- hexagonal Co3GeSi2Ti3 [P-6]: TPSS calculated band gap 0.00 eV
- monoclinic Cl2InP2V [Pm], biaxial ε∥ = +0.5%, (100) plane: LDA largest spin moment on one atom 2.101 μB
- ScInO3 [Cm]: SevenNet-l3i5 (machine-learned potential) bulk modulus 133 GPa
- monoclinic silicon dioxide (SiO2) [C2/c], uniaxially strained by -2.25% along [100]: HSE06@PBE calculated smallest direct gap 7.656 eV [observed: unstrained SiO2 (P42/mnm): optical gap 8.75 eV (single crystal, 290 K, optical absorption threshold)]
- trigonal ordered AlAs0.5Sb0.5 [P3m1]: WC mean electron effective mass 0.10 electron masses
- Hg2P3 [C2/m]: PBEsol calculated band gap 0.00 eV
- Ti3Cu2Al [Pmmn], +1.6% uniaxial strain along [010]: r²SCAN lattice constant a 2.896 Å, lattice constant b 8.774 Å, lattice constant c 7.074 Å, density 5.500 g/cm³, mean distance to the nearest neighbour 2.605 Å, shortest distance from Ti to its first shell of neighbours 2.698 Å
- rhombohedral AgNb2Ru3 [R-3m], in the Nb2Co3Ag lattice: PBE mean distance to the nearest neighbour 2.585 Å, mean distance from the Ru site to its 12 nearest neighbours 2.690 Å
- rhombohedral SeTeTi [R3m], in the MoSeTe lattice: PBEsol density of states within about 0.2 eV of the Fermi level 0.815 states/eV per atom, mean Fermi velocity 2.751 10⁵ m/s
- beta-tin Ge [I41/amd]: WC density of states within about 0.2 eV of the Fermi level 0.391 states/eV per atom, mean Fermi velocity 13.49 10⁵ m/s
- tetragonal Fe2O6SrZr [P4/mmm], pressurized to 9 GPa: r²SCAN density of states within about 0.2 eV of the Fermi level 0.321 states/eV per atom, spin polarisation near the Fermi level -83.82 %, largest spin moment on one atom 0.928 μB
- Y2GaN3 [I4/mmm]: PBE hole mass (harmonic mean over directions) 0.358 m_e
- hexagonal ordered In0.5Ga0.5Te [P6_3mc]: PBE+D3(BJ) (remark: without LO-TO splitting) highest zone-center phonon frequency 244 cm⁻¹
- B2 zirconium cobalt [Pm-3m]: PBE net magnetic moment 0.47 μB per atom
- VTa2NbS8 [Pmmm]: PBEsol net magnetic moment 0.07 μB per atom
- W2Mo5N7 [P-6m2], -2.25% biaxial strain in the (0001) plane, other dimensions held: SevenNet-0 (machine-learned potential) energy relative to the unstrained cell 26.65 meV/atom, mean in-plane stress, positive in tension -19.98 GPa
- rhombohedral ordered Ge0.5Si0.5C [R3m]: BLYP mean electron effective mass 0.34 electron masses
- tetragonal ordered MgS0.25Te0.75 [P-4m2]: GW (G0W0 from PBEsol) calculated band gap 3.19 eV
- Li2InSb [P4/mmm], +0.8% biaxial strain in the (001) plane: PBEsol lattice constant a 3.390 Å
- hexagonal CuNi2Sn [P-6m2]: PET-OMat-S (machine-learned potential) (remark: without LO-TO splitting) highest zone-center phonon frequency 278 cm⁻¹
- skutterudite NiSb3: PBE volume 24.8 Å³ per atom
- ZnSnO2 [Imma]: LDA calculated smallest direct gap 1.731 eV
- rock-salt KCl [Fm-3m], at 3 GPa: MACE-MPA-0 (machine-learned potential) volume 28.4 Å³ per atom [observed: KCl (Fm-3m) at ambient pressure: volume 30.94 Å³/atom (diffraction)]
- rutile TaO2 [P42/mnm], +1% biaxial strain in the (001) plane: PBE volume 12.1 Å³ per atom [observed: unstrained TaO2 (I41/a): volume 11.31 Å³/atom (diffraction)]
- rhombohedral GeSb2Se4 [R3m]: PBE (remark: doubtful: the gap is so narrow that the bands may be inverted) hole mass (harmonic mean over directions) 0.148 m_e
- tetragonal Al2GaInN4 [I-42m]: HSE06@PBE calculated smallest direct gap 2.927 eV
- GaAlN2 [P3m1]: PBE+D2 calculated smallest direct gap 2.922 eV
- hexagonal AuO2Y [P6_3/mmc], biaxial ε∥ = +3%, (0001) plane: PBE lowest optical phonon at the zone centre (negative if imaginary) 23.91 cm⁻¹, mean electronic relative permittivity 5.248, long-wavelength refractive index (mean over directions) 2.291, birefringence (extraordinary less ordinary index) -0.061
- tetragonal Ba3FFeO4 [I4/mcm]: PBE+U volume 17.6 Å³ per atom
- monoclinic InLa2O6Sc [P2_1/c], under +3.38% shear between [010] and [001]: PBE (remark: doubtful) hole mass (harmonic mean over directions) 1.605 m_e
- hcp Y [P63/mmc]: PBEsol volume 31.2 Å³ per atom [observed: volume 33.18 Å³/atom (diffraction)]
- orthorhombic FeMnNi3Pd3 [Pmmm]: r²SCAN net magnetic moment 1.29 μB per atom